Calculated properties

CaF2 (space group P42/mnm); PET-MAD-S 1.6+D3(BJ) (machine-learned potential); average volume per atom: 15.8 Å3/atom; vs measured: CaF2 (Fm-3m): volume 13.59 Å³/atom (diffraction)
ordered AlSb₀.₂₅As₀.₇₅ (space group P-43m); GGA-PBE; average volume per atom: 25.1 Å3/atom